DFT results

Task: estimate the PW91 result for HgF2 [Fm-3m].
Answer: theoretical smallest direct gap 1.083 eV

Q: What does PBE0@PBE give for ferroelectric NbLiO$_{3}$?
A: The theoretical smallest direct gap is 6.186 eV.
In experiments on it, the smallest direct gap is 4.3 eV (single crystal, 298 K, direct transition).

Q: What does GGA-PBE give for Hf3ZrSe8 [P-42m]?
A: The theoretical smallest direct gap is 0.357 eV.

Q: What does r²SCAN give for GaInO$_{3}$ [R3c] (+1.6% biaxial strain parallel to (0001))?
A: The theoretical smallest direct gap is 2.323 eV.
In experiments on unstrained GaInO3 (β-Ga2O3 type, C2/m), the band gap is 3.3 eV (approximate).

Q: What does GGA-PBE give for NbTaO$_{5}$ [Pm]?
A: The theoretical smallest direct gap is 2.404 eV.

Task: estimate the r²SCAN result for GaBO2S [Ima2] (+1.2% shear strain between [010] and [001]).
Answer: theoretical smallest direct gap 2.764 eV

Task: estimate the HSE06@PBE result for H$_{2}$SeO$_{4}$ [P2$_{1}$2$_{1}$2$_{1}$] ([010] axis strained uniaxially by +0.5%).
Answer: theoretical smallest direct gap 5.726 eV

Task: estimate the HSE result for LuScLa$_{2}$O$_{6}$ [Pm] ([001] axis strained uniaxially by +1%).
Answer: theoretical smallest direct gap 5.281 eV

Q: What does WC give for defect chalcopyrite Ga$_{2}$CdSe$_{4}$?
A: The theoretical smallest direct gap is 1.308 eV.
As measured, Ga2CdSe4 (I-4) has a smallest direct gap of 2.43 eV (optical absorption).

Task: estimate the HSEsol result for WHfLi$_{2}$O$_{6}$ [R3].
Answer: theoretical smallest direct gap 4.426 eV

Task: estimate the HSE06@PBE result for a 2D sheet of PbO (+3% in-plane uniaxial strain perpendicular to the shortest lattice vector).
Answer: theoretical smallest direct gap 3.562 eV

Q: What does HSE06@PBE give for SiC [Imm2]?
A: The theoretical smallest direct gap is 1.791 eV.
In the lab, SiC (cubic, F-43m) shows a smallest direct gap of 6.0 eV (300 K).

Task: estimate the HSE06@PBE result for hexagonal AlYO$_{3}$ [P6$_{3}$/mmc].
Answer: theoretical smallest direct gap 5.582 eV

Task: estimate the revPBE result for β-Sn$_{3}$N$_{4}$.
Answer: theoretical smallest direct gap 0.185 eV
Experiment gives Sn3N4 (γ, spinel, Fd-3m) a band gap of 1.55 eV.

Q: What does GW (G0W0 from LDA) give for BiTeCl [P63mc] (+1.6% biaxial strain in the (0001) plane, other dimensions held)?
A: The theoretical smallest direct gap is 1.712 eV.
Experimentally, BiTeCl (P63mc) has a band gap of 0.77 eV (an absorption edge that doping may raise slightly, at 5 K, by infrared transmission, on thin flakes).

Q: What does GW (G0W0 from PBE) give for PbBr$_{2}$ [Cmce] (-0.5% biaxial strain parallel to (001))?
A: The theoretical smallest direct gap is 3.750 eV.
Experiment gives unstrained PbBr2 (Pnma) a band gap of 4.23 eV (from exciton spectrum).

Q: What does HSE give for Zn$_{3}$MgO$_{4}$ [P-43m] ([001] axis strained uniaxially by +3%)?
A: The theoretical smallest direct gap is 2.875 eV.
Experiment gives Mg0.25Zn0.75O (alloy, wurtzite, P63mc) a band gap of 3.8 eV (film, 300 K, optical absorption).

Task: estimate the GW (G0W0 from PBEsol) result for 4H diamond (C) ([0001] axis strained uniaxially by +1.6%).
Answer: theoretical smallest direct gap 6.731 eV
In experiments on unstrained C (diamond), the smallest direct gap is 7.3 eV (E0' transition).

Q: What does HSE06@PBE give for ZrHf$_{3}$O$_{8}$ [Pmm2]?
A: The theoretical smallest direct gap is 6.455 eV.

Q: What does PBE0 give for CdSnF6 [R-3] (+1.5% biaxial strain in the (0001) plane)?
A: The theoretical smallest direct gap is 6.703 eV.

Q: What does LDA (VWN)+SOC give for tetragonal BiOBr [P4/nmm]?
A: The theoretical smallest direct gap is 2.008 eV.
When it is measured, the smallest direct gap is 3.0 eV (293 K, optical absorption).

Task: estimate the GGA-PBE result for Ta$_{2}$O$_{5}$ [Pmmn].
Answer: theoretical smallest direct gap 2.879 eV
In experiments on Ta2O5 (Amm2), the band gap is 4.0 eV (powder, diffuse reflectance).

Task: estimate the HSE06@PBE result for Zn$_{2}$Cl$_{3}$Br [P3m1].
Answer: theoretical smallest direct gap 4.427 eV

Task: estimate the HSE06@PBE result for Al$_{2}$Ge$_{4}$O$_{11}$ [P-1] ([010] axis strained uniaxially by -1%).
Answer: theoretical smallest direct gap 4.199 eV

Q: What does r²SCAN give for Nb2O5 [Pmm2]?
A: The theoretical smallest direct gap is 2.555 eV.
When Nb2O5 (orthorhombic, Pbam) is measured, the band gap is 3.5 eV.

Q: What does HSE06@PBE give for Mg$_{3}$SeTe$_{2}$ [P3m1] (-0.5% biaxial strain parallel to (0001))?
A: The theoretical smallest direct gap is 2.655 eV.

Q: What does GGA-PBEsol give for Ga$_{2}$InBN$_{4}$ [Cm] (under 5 GPa pressure)?
A: The theoretical smallest direct gap is 1.171 eV.

Task: estimate the GFN1-xTB (tight binding) result for BN [Fmm2].
Answer: theoretical smallest direct gap 3.854 eV
In the lab, BN (hexagonal layered, P63/mmc) shows a smallest direct gap of 6.36 eV (film, 300 K, photocurrent excitation spectroscopy).

Task: estimate the vdW-DF-C09 result for WSeS [P-3m1] ([1-100] axis strained uniaxially by +1.2%).
Answer: theoretical smallest direct gap 1.001 eV
In the lab, WSeS (alloy, P63/mmc) shows an optical gap of 1.77 eV (1 layer, micro-photoluminescence peak).

Q: What does DFT-LDA give for orthorhombic K5RbS6 [Amm2] (-3% biaxial strain in the (100) plane)?
A: The theoretical smallest direct gap is 1.394 eV.

Task: estimate the GLLB-SC result for a 2D sheet of BiSbSeTe$_{2}$ (+4.5% in-plane uniaxial strain perpendicular to the shortest lattice vector).
Answer: theoretical smallest direct gap 1.149 eV

Q: What does LDA (VWN) give for SnGeSeTe [Pmn2$_{1}$] ([001] axis strained uniaxially by +2%)?
A: The theoretical smallest direct gap is 0.562 eV.